[DFT-r2SCAN] V2O5 [Fdd2]: ρ = 2.37 g/cc, energy above the lowest-energy combination of other phases = 49 meV/atom, cohesive energy per atom = 5.79 eV/atom; vs observed: V2O5 (Pmmn): cohesive energy = 5.68 eV per atom (atomization enthalpy at 298 K, from measured heats, thermochemical cycle); V2O5 (rhombic, Pmmn): density = 3.357 g/cm³ (291 K)
[DFT-PBE] KBaPO4 [I-4]: formation enthalpy = -2.5 eV/atom
[DFT-PBE] EuNi2Ru2B4 [P4_2]: magnetization M = 0.8 μ_B/atom
[DFT-PBE] Mg3NiO4 [Pm-3m]: ρ = 4.29 g/cc, energy above the lowest-energy combination of other phases = 30 meV/atom, cohesive energy per atom = 4.91 eV/atom
[HSEsol] CdSc2S4 [Fd-3m]: magnetization M = 0.0 μ_B/atom
[DFT-HSE06] Cd(NH3)I2 [R3m]: computed band gap = 3.3 eV
[DFT-PBE] YCo4B3C [P21/m]: magnetization M = 0.0 μ_B/atom
[r²SCAN+U] CoGeF8 [P-43m]: computed smallest valence-to-conduction band separation at the same k-point = 2.68 eV
[DFT-r2SCAN] Pt5Ga3 [Cmmm]: ρ = 16.53 g/cc, energy above the lowest-energy combination of other phases = 23 meV/atom, cohesive energy per atom = 5.20 eV/atom, density of states at the Fermi level = 0.32 per eV per atom
[DFT-r2SCAN] LiCuMgF6 [P-31c]: cell volume per atom = 10 A^3/atom
[DFT-r2SCAN] CsCu2Br3 [Cmcm]: cell volume per atom = 29 A^3/atom; vs observed: volume = 29.52 Å³/atom (diffraction)
[DFT-r2SCAN] SrLa2O4 [Pm]: formation enthalpy = -3.4 eV/atom
[r²SCAN+rVV10] Rb3Mo7S14Cl3 [P1]: cell volume per atom = 22 A^3/atom
[r²SCAN+rVV10] RbKO [R-3m]: magnetization M = 0.0 μ_B/atom
[DFT-r2SCAN] Ba2CaTeO6 [Fm-3m]: ρ = 6.01 g/cc, energy above the lowest-energy combination of other phases = -93 meV/atom, cohesive energy per atom = 5.18 eV/atom; vs observed: density = 6.04 g/cm³ (perovskite-type, X-ray density)
[DFT-PBE] ZrCo2Ge2 [I4/mmm]: formation enthalpy = -0.5 eV/atom
[r²SCAN+rVV10] Hg2PO3F [Ibam]: elastic shear modulus = 10 GPa, modulus of elasticity = 28 GPa
[DFT-r2SCAN] CaTa2O6 [P2/c]: cell volume per atom = 13 A^3/atom; vs observed: CaTa2O6 (Pnma): volume = 12.41 Å³/atom (diffraction)
[DFT-r2SCAN] Cs3Ag2O4 [Cmcm]: ρ = 5.48 g/cc, energy above the lowest-energy combination of other phases = -4 meV/atom, cohesive energy per atom = 3.02 eV/atom
[DFT-r2SCAN] Li2TiGeO5 [Pmn21]: ρ = 3.68 g/cc, energy above the lowest-energy combination of other phases = 1 meV/atom, cohesive energy per atom = 5.41 eV/atom
[r²SCAN+D4] HP-Bi2O3: ρ = 9.88 g/cc, energy above the lowest-energy combination of other phases = 31 meV/atom; vs observed: Bi2O3 (bismite, P21/c): density = 9200 kg/m³ (298 K)
[r²SCAN+rVV10] CrOF [Cmcm]: ρ = 4.05 g/cc, cohesive energy per atom = 5.19 eV/atom
[DFT-PBE] AcB6 [Pm-3m], no spin: ρ = 6.53 g/cc, cohesive energy per atom = 6.42 eV/atom, density of states at the Fermi level = 0.11 per eV per atom
[DFT-r2SCAN] Be2GaPTe2 [Imm2], no spin: formation enthalpy = -0.5 eV/atom